| Formula | Space group | System | Functional | Remark | Result | experiment |
|---|---|---|---|---|---|---|
| rhombohedral InGaSeTe | #160 | 2D slab, layer count 2 | PBE+D3(BJ) | - | electron effective mass m* 0.13 m₀ | - |
| orthorhombic Sn2Ge2Hf3SiO16 | #25 | - | SevenNet-l3i5 (machine-learned potential) | - | Γ-point frequency of the computational cell's topmost phonon branch 834.2 cm⁻¹; energy relative to the composition-weighted average of SnGeSi2O8 and SnGeHf2O8 in their Imm2 forms 30.08 meV atom⁻¹ | - |
| trigonal WSSe | #156 | As replacing Se (site 2 of 4), 8.33% As-doped | PBE+D3(BJ) | - | unit-cell parameter a 3.220 Å; length of lattice vector c 24.68 Å; average distance from the dopant site to its 3 nearest neighbors 2.546 Å; change in cell volume per atom -0.699 % | - |
| hexagonal HfAl | #187 | - | PBEsol | doubtful: it includes the strain energy of another functional's geometry | ΔHf -0.25 eV/atom | HfAl (Cmcm): formation enthalpy -79.79 kJ/mol (direct synthesis calorimetry) |
| rhombohedral K2HCl (11-20) surface | #166 | 4.3 Å thick film | PBE | - | conduction band minimum below the vacuum level 0.95 eV | - |
| La4Al3FeO12 | Im-3m | - | PET-OMat-S (machine-learned potential) | - | bulk modulus B0 178 GPa | - |
| tetragonal Mn2Fe2Co10NiPd | #139 | - | PBEsol | - | total magnetic moment per atom 1.34 Bohr magnetons per atom | - |
| hexagonal MoSeTe | #186 | 2D slab, 1-layer-thick film | PBE+D3(BJ) | doubtful | conduction band minimum below the vacuum level 3.38 eV | - |
| LiMgPdHg | F-43m | (110) surface, 6.9 Å film | PBE | - | γ_surf 0.84 J/m² | - |
| monoclinic Ba2LaNbO6 | #12 | Sr replacing La, 1-in-4 replacement | r2SCAN | - | total magnetic moment per cell 1 μB; maximum atom-resolved spin moment 0.077 μB | - |
| tetragonal ordered In0.5Ga0.5Te | #123 | Pb replacing In, 12.5% Pb-doped | r2SCAN | - | density of states N(E) averaged over approximately EF ± 0.4 eV 0.388 states/eV per atom | - |
| trigonal TaNbC | #156 | neutral interstitial Ta, supercell size: 27 atoms, reference: pure elements | SCAN | doubtful: it includes the strain energy of another functional's geometry | energy of formation 8.03 eV | - |
| beta-FeB | Pnma | (001) surface, 6.0 Å film | PBE | - | total magnetic moment per atom 0.91 Bohr magnetons per atom | - |
| cubic Zr4C3N | #221 | - | PBE | - | V/N 12.8 Å³/atom | - |
| monoclinic cobalt monogermanide | - | - | PBE | doubtful: the average over energy may be far from the value at the Fermi level itself, and can even change the other way | density of states N(E) averaged over approximately EF ± 0.2 eV 0.573 states/eV per atom | - |
| tetragonal SrCo2As2 (101) surface | #139 | 7.4 Å thick film | PBEsol | - | γ_surf 1.04 J/m² | - |
| monoclinic Hf2ZrSe6 | #12 | 2D slab, layer count 2 | HSE06@PBE | - | computed min. direct gap 1.356 eV | - |
| orthorhombic CdHg2Zn2Te5 (010) surface | #44 | 8.9 Å thick film | r2SCAN | - | conduction band minimum below the vacuum level 4.02 eV | - |
| CsK3Ag4O4 | Imm2 | - | MACE-MPA-0 (machine-learned potential) | - | bulk modulus B0 25 GPa | - |
| B2 NiMn | Pm-3m | (110) surface, 12.2 Å film | PBE | - | density of states N(E) averaged over approximately EF ± 0.2 eV 0.620 states/eV per atom; spin polarization near the Fermi level -32.47 %; maximum atom-resolved spin moment 3.569 μB | - |
| L21 MnNi2Ge (110) surface | - | 4.0 Å thick film | LDA | - | work function φ 4.19 eV | - |
| tetragonal Ti4CN3 | #123 | neutral missing Ti atom (next to 4 C and 2 N), supercell size: 32 atoms, reference: pure elements | SevenNet-0 (machine-learned potential) | - | energy of formation 5.47 eV | - |
| L12 Fe3Pt (111) surface | #221 | 8.6 Å thick film | PBE | - | work function φ 4.82 eV | - |
| V2H | C2/m | Bi substituting for V, 1 in 24 | BLYP | doubtful: it includes the strain energy of another functional's geometry | substitutional energy 1.31 eV | - |